Computed values

DFT (PBE) predicts that ordered Hf0.5Ti0.5C(010) (Pmmn, No. 59) (4.5 Å film) has a surface energy of 1.73 J/m^2.
DFT (PBEsol) predicts that a slab cut parallel to the (110) plane of lithium aluminide (about 11 Å thick) has a DOS near EF (about ±0.2 eV) of 0.241 states/eV per atom.
r2SCAN+rVV10 predicts that a N-on-O substitution (site 1 of 12) in O12Re3W (Pmm2, No. 25) (8.33% N) (remark: doubtful: the average over energy may be far from the value at the Fermi level itself, and can even change the other way) has a DOS near EF (about ±0.4 eV) of 0.205 states/eV per atom.
r2SCAN meta-GGA predicts that a free-standing 2D crystal of Ga6SSe3Te2 (remark: doubtful) has an electron affinity χ of 3.66 eV.
DFT (PBE) gives KNi2S2(101) (I4/mmm, No. 139) (7.3 Å film) a calculated band gap of 0.00 eV. Experimentally, bulk KNi2S2 (I4/mmm) has a band gap of 0 eV (a metal, no gap).
HSE06@PBE gives HfO4Sn(001) (P2/c, No. 13) (10.6 Å film) a calculated minimum direct band gap of 3.866 eV.
DFT (PBEsol) gives the (110) surface of tetragonal LaC2 (I4/mmm) (11.0 Å film) a workfunction of 2.51 eV.
r2SCAN meta-GGA predicts that a neutral vacancy on the O sublattice (site 1 of 3) in ordered Mg0.2Zn0.8O (R-3m, No. 166) (40-atom cell) has a mean outward displacement of first-shell atoms from the defect site of -0.033 Å and a greatest distance moved by any host atom of 0.131 Å.
r2SCAN meta-GGA predicts that a neutral C vacancy (next to 3 Hf and 3 Zr) in Hf2Zr2C3N (R-3m) (32-atom cell, from the pure elements) has a ΔEf of 2.40 eV.
HSE06+D3(BJ) gives ordered AlAs0.75Sb0.25 (P3m1, No. 156) a calculated width of the largest electronic gap close to EF of 1.375 eV and a calculated HOMO-LUMO gap of 1.375 eV.
DFT-LDA predicts that NiSi2Zr(100) (Pmn21, No. 31) (7.7 Å film) (remark: doubtful: it includes the strain energy of another functional's geometry) has a surface energy of 1.80 J/m^2.
r2SCAN meta-GGA predicts that the (001) surface of rock-salt ZrN (Fm-3m) (13.7 Å film) has a workfunction of 2.13 eV. In experiments on ZrN (Fm-3m), the work function is 3.9 eV.
r2SCAN meta-GGA gives Cd2V2O7 (C2/m) a bulk modulus B of 95 GPa.
DFT (PBEsol) gives Al5Cu3Ir(010) (Imm2, No. 44) (6.5 Å film) an avg. NN distance rNN of 2.522 Å, a slab thickness between the outermost nuclei of 4.671 Å and a minimum atomic pair distance r_min of 2.514 Å.
PBE+D3(BJ) gives a free-standing 2D crystal of SSeTa (P63mc, No. 186) (1 layer) a cleaving energy of 0.58 J/m^2.
r2SCAN meta-GGA gives AlAs3GaIn (Pm, No. 6) a directionally averaged hole effective mass (harmonic mean) of 0.149 m₀ and a mixing energy relative to In2AlAs3 and Ga2AlAs3 in the Pm structure of 10.33 meV per atom.
HSE06@PBE predicts that a sheet of α-GeSe (Pnma) (1 layer) has an electron affinity χ of 3.17 eV. Measurements on GeSe (Pnma) find an electron affinity of 4.27 eV (ionisation energy less the band gap).
DFT (PBEsol) predicts that C54 titanium disilicide(001) (Fddd, No. 70) (8.5 Å film) has a workfunction of 3.78 eV. Experiment gives TiSi2 (Fddd) a work function of 4.1 eV.
PET-OMat-S (machine-learned potential) gives a substitutional P dopant in gray tin (tin) (1 in 32) an energy of substitution of 0.44 eV.
HSE06@PBE predicts that the (001) surface of rock-salt MgSe (Fm-3m) (8.2 Å film) has a calculated minimum direct band gap of 3.215 eV. As measured, bulk MgSe (zinc blende, F-43m) has a band gap of 4.05 eV (300 K).
DFT (PBE) gives F8PdPt(100) (C2, No. 5) (13.5 Å film) a surface energy of 0.41 J/m^2.
DFT (PBE) gives S2TaTi(100) (Imm2, No. 44) (6.6 Å film) a workfunction of 3.77 eV.
DFT (PBEsol) predicts that the (100) surface of TaWO4 (Cmmm) (14.0 Å film) has a DOS near EF (about ±0.2 eV) of 0.465 states/eV per atom.
PBE+D3(BJ) gives Ga2AlInAs3Sb (Pmm2) a DOS near EF (about ±0.4 eV) of 0.027 states/eV per atom.